MoS2 (P63/mmc): calculated and measured properties

Volume
- calculated, r2SCAN+rVV10: 19.69 Å³/atom
- calculated, r2SCAN+D4: 19.76 Å³/atom
- calculated, DFT (r2SCAN): 19.01 Å³/atom
- calculated, DFT (LDA): 16.99 Å³/atom
- calculated, HSE06+D3: 16.63 Å³/atom
- expt.: 17.73 Å³/atom (diffraction)
- expt.: 17.86 Å³/atom (diffraction)

Thermal expansion at 300 K
- calculated, r2SCAN+rVV10: 7.7 10⁻⁶/K
- expt.: 5.84 10⁻⁶/K (hexagonal, polycrystal, 300 to 810 K, pellet, 95% dense)

Electronic dielectric constant
- calculated, r2SCAN+rVV10 shifted to the HSE06 gap: 10.8
- calculated, DFT (LDA): 12.74
- calculated, hybrid DFT (HSE06): 10
- calculated, DFT (r2SCAN): 12.34
- expt.: 15.2 (2H, in the basal plane, infrared reflectivity)
- expt.: 6.2 (single crystal, along c, oscillator fit to polarized infrared reflectance)
- expt.: 6.25 (2H, single crystal, along c, 298 K, infrared reflectance)